compound; space group; system; measured; functional; remark; result
TiW; Cmmm, orthorhombic; -; -; r2SCAN-L; -; density of states within about 0.4 eV of the Fermi energy 1.278 states/eV per atom
HfZrSnTe6; R-3; -; -; rev-vdW-DF2; -; density of states within about 0.4 eV of the Fermi energy 0.481 states/eV per atom
C3Si2V; Cmc21, orthorhombic; Cmc21 order with 44% unlike pairs; -; r²SCAN; -; "density of states within about 0.4 eV of the Fermi energy 0.292 states/eV per atom; spin polarization near E_F 90.04 %; maximum atom-resolved spin moment 1.030 Bohr magnetons"
YbMnSb2; P4/nmm; spins 90° spiral; YbMnSb2 (orthorhombic Pnma): ordered moment 3.17 μB (single crystal, for Mn, single-crystal neutron diffraction); GGA-PBEsol; 4f moments left out; "density of states within about 0.4 eV of the Fermi energy 0.667 states/eV per atom; maximum atom-resolved spin moment 3.078 Bohr magnetons; energy difference ΔE with respect to the FM-initialised solution -31.18 meV per Mn atom"
Mg3MoN3; Cmcm; +0.8% biaxial strain in the (001) plane; -; GGA-PBEsol; -; "density of states within about 0.4 eV of the Fermi energy 0.138 states/eV per atom; strain energy per atom 1.269 meV/atom; average in-plane stress (tensile positive) 2.289 GPa"
GaNiZr4; P4/mcc, tetragonal; at 12 GPa; -; r2SCAN+rVV10; -; density of states within about 0.4 eV of the Fermi energy 1.041 states/eV per atom
Nb2W2CN2; C2; Imm2 order; -; HSE; -; density of states within about 0.4 eV of the Fermi energy 0.276 states/eV per atom
AgAuLa2Mg4; Pm, monoclinic; -; -; WC; -; density of states within about 0.4 eV of the Fermi energy 0.652 states/eV per atom
Fe2Ni5Pd; Pbam, orthorhombic; +0.5% biaxial strain in the (001) plane; -; GGA-PBEsol; -; "density of states within about 0.4 eV of the Fermi energy 0.884 states/eV per atom; spin polarization near E_F -63.23 %; maximum atom-resolved spin moment 2.923 Bohr magnetons; strain energy per atom 0.354 meV/atom; average in-plane stress (tensile positive) 1.239 GPa"
Co4HfZr; P-3m1, trigonal; -; -; r²SCAN; -; "density of states within about 0.4 eV of the Fermi energy 1.070 states/eV per atom; spin polarization near E_F -38.48 %; maximum atom-resolved spin moment 1.568 Bohr magnetons"
Au8Zn2Ga; C2/m; -; -; vdW-DF3-opt2; -; density of states within about 0.4 eV of the Fermi energy 0.284 states/eV per atom
Co3U; R-3m, rhombohedral; +4.5% biaxial strain in the (0001) plane, other dimensions held; -; GGA-PBEsol; doubtful; "density of states within about 0.4 eV of the Fermi energy 1.794 states/eV per atom; spin polarization near E_F -38.55 %; maximum atom-resolved spin moment 1.542 Bohr magnetons; strain energy per atom 72.53 meV/atom; average in-plane stress (tensile positive) 16.05 GPa"
W6Si3C2N; P2; +1% biaxial strain in the (001) plane; -; r²SCAN; -; density of states within about 0.4 eV of the Fermi energy 0.437 states/eV per atom
CoPt4Ni3Si4; Pm; +3% biaxial strain in the (001) plane, other dimensions held; -; r²SCAN; -; "density of states within about 0.4 eV of the Fermi energy 0.346 states/eV per atom; strain energy per atom 30.34 meV/atom; average in-plane stress (tensile positive) 11.80 GPa"
LaMnPtGe2; I-4m2; -2% biaxial strain in the (001) plane; -; r²SCAN; -; "density of states within about 0.4 eV of the Fermi energy 0.387 states/eV per atom; maximum atom-resolved spin moment 3.926 Bohr magnetons; strain energy per atom 9.070 meV/atom; average in-plane stress (tensile positive) -3.837 GPa"
CuCoSnSe4; Imma; -; -; LDA; -; density of states within about 0.4 eV of the Fermi energy 0.444 states/eV per atom
Co4Pt; I4/m, tetragonal; spins parallel; -; GGA-PBEsol; -; "density of states within about 0.4 eV of the Fermi energy 1.179 states/eV per atom; spin polarization near E_F -52.31 %; maximum atom-resolved spin moment 1.637 Bohr magnetons"
Ag2Sb4Sr3Zn2; P-3m1, trigonal; -; -; BLYP; -; density of states within about 0.4 eV of the Fermi energy 0.075 states/eV per atom
MoSe6V2; P-1, triclinic; -; -; rVV10; -; density of states within about 0.4 eV of the Fermi energy 0.540 states/eV per atom
As2HfTi2Zr; Cmcm, orthorhombic; -; -; v2-sregTM; -; density of states within about 0.4 eV of the Fermi energy 0.581 states/eV per atom
S2Se6Sn3V; P2/m, monoclinic; -; -; r2SCAN+rVV10; -; "density of states within about 0.4 eV of the Fermi energy 0.271 states/eV per atom; spin polarization near E_F 65.08 %; maximum atom-resolved spin moment 1.427 Bohr magnetons"
SnPTe3; Pm; Pm order with 67% unlike pairs; -; WC; -; density of states within about 0.4 eV of the Fermi energy 0.361 states/eV per atom
BaNb5O8; P4/m; -; -; r2SCAN+D3(BJ); -; density of states within about 0.4 eV of the Fermi energy 0.164 states/eV per atom
WCu3; I4/mmm; -; -; BEEF-vdW; -; density of states within about 0.4 eV of the Fermi energy 0.676 states/eV per atom